Simulation summary

Formula & Space group & System & Theory & Remark & Result & measured \\
\hline
pyrochroite manganese dihydroxide & - & - & r²SCAN+U+rVV10 & - & net moment 0.00 μB per atom & - \\
hexagonal niobium(II) oxide (NbO) & P6$_{3}$/mmc, no. 194 & - & PBE & - & net moment 0.00 μB per atom & - \\
Cs2KAg2Cl5 & Immm & - & HSE06 & - & calculated band gap 3.58 eV & - \\
triclinic Bi$_{25}$O$_{24}$Cl$_{27}$ & P1, no. 1 & without spin polarization & r²SCAN+rVV10 & - & volume 21.9 Å³ per atom & - \\
O3-type sodium thiochromite & - & start: HSE06 & spin-polarised G₀W₀@HSE06 & - & margin from the conduction edge up to the lowest empty d level by G0W0 from HSE06 0.00 eV & - \\
monoclinic NbSiSeBr$_{7}$ & C2, no. 5 & - & r²SCAN+D4 & - & energy of formation -0.92 eV per atom & - \\
monoclinic Cs$_{2}$Zn$_{3}$TeS$_{3}$ & P2$_{1}$/c, no. 14 & - & HSEsol & - & calculated least direct gap 3.53 eV; calculated band gap with spin-orbit coupling 3.40 eV; density 4.61 g/cm³; energy above competing phases 30 meV/atom & - \\
orthorhombic CsTi$_{2}$ICl$_{4}$ & Cmmm, no. 65 & - & r²SCAN+U+rVV10 & - & energy of formation -1.79 eV per atom & - \\
tetragonal ordered Cs$_{0.5}$Na$_{0.5}$Co$_{2}$As$_{2}$ & P4/mmm, no. 123 & - & r2SCAN & - & calculated band gap 0.00 eV & - \\
rhombohedral ordered LuI$_{1.5}$Cl$_{1.5}$ & R3, no. 146 & - & r²SCAN+rVV10 & - & energy of formation -2.02 eV per atom & - \\
monoclinic SnB$_{6}$O$_{4}$N$_{4}$ & C2, no. 5 & - & r2SCAN & - & net moment 0.00 μB per atom & - \\
orthorhombic Na$_{2}$ZnS$_{2}$ & Ibam, no. 72 & - & r²SCAN+rVV10 & - & calculated least direct gap 3.10 eV & - \\
TbRbTe2 & P63/mmc & - & PBE & - & density 5.43 g/cm³ & - \\
Ti4BeSi3 & I4/mcm & - & r2SCAN & - & energy of formation -0.62 eV per atom & - \\
Mg2FeWO6 & P1 & - & r²SCAN+U & - & energy of formation -2.38 eV per atom & - \\
cubic Rb$_{2}$LiBiF$_{6}$ & Fm$\bar{3}$m, no. 225 & - & r2SCAN & - & bulk modulus 42 GPa & - \\
tetragonal CaCdO$_{2}$ & I4$_{1}$/amd, no. 141 & - & HSE06 & - & calculated band gap 2.52 eV & Cd0.5Ca0.5O (alloy, Fm-3m): optical gap 2.83 eV \\
Gd2Au2In & P4/mbm & - & r2SCAN & the magnetic order is undecided & largest atomic moment 7.11 μB; magnetisation 1.44 T; size of the spin polarisation at Fermi level 19 %; lead of parallel spins over the best other order 3 meV per magnetic atom & - \\
monoclinic cadmium thiogermanate (Cd$_{4}$GeS$_{6}$) & Cc, no. 9 & - & r²SCANh & - & calculated band gap 2.48 eV & band gap 2.52 eV \\
Li3NiCu5Ge3 & P-6m2 & - & r2SCAN & - & density 6.58 g/cm³; energy above competing phases 54 meV/atom; cohesive energy 3.53 eV/atom; states at Fermi level 0.27 per eV per atom & - \\
CoCl2·2H2O & Immm & - & r2SCAN & - & volume 11.5 Å³ per atom & CoH4Cl2O2 (C2/m): volume 12.02 Å³/atom (5 K, diffraction) \\
K3FeF6 & I4/m & - & r²SCAN+U & - & density 2.90 g/cm³; energy above competing phases 8 meV/atom & - \\
monoclinic Li$_{2}$CrVO$_{4}$ & C2/m, no. 12 & - & r²SCAN+U & the magnetic order is undecided & net moment 0.12 μB per atom & - \\
Pa2NiPTe & P63/mmc & - & r2SCAN & the magnetic order is undecided & net moment 0.19 μB per atom & - \\
orthorhombic RbNi(SeH)Se & Cmce, no. 64 & - & r²SCAN+rVV10 & - & energy of formation -0.56 eV per atom & - \\
tetragonal La$_{2}$PdSe$_{4}$ & I$\bar{4}$2d, no. 122 & - & r²SCAN+rVV10 & - & net moment 0.00 μB per atom & - \\
CoPS & P21/c & no spin & r2SCAN & - & density 5.02 g/cm³; cohesive energy 4.30 eV/atom & CoPS (pyrite-type derivative): density 5.08 g/cm³ (298 K, tetragonal, X-ray density) \\
LiAs2O3Cl & P6mm & - & HSE06 & - & calculated least direct gap 5.64 eV & - \\
K4Ba7Te8 & C2/m & - & r²SCAN+rVV10 & - & net moment 0.00 μB per atom & - \\
double perovskite Cs$_{2}$AgAuCl$_{6}$ & I4/mmm, no. 139 & - & r²SCAN+rVV10 & - & shear modulus 12 GPa; Young's modulus 31 GPa & - \\
rhombohedral ScV$_{4}$C$_{5}$ & R$\bar{3}$m, no. 166 & - & r2SCAN & - & net moment 0.00 μB per atom & - \\
monoclinic NaMnVO$_{4}$ & Cc, no. 9 & - & PBE+U & - & largest atomic moment 4.13 μB; magnetisation 0.00 T; lead of parallel spins over the best other order -8 meV per magnetic atom & - \\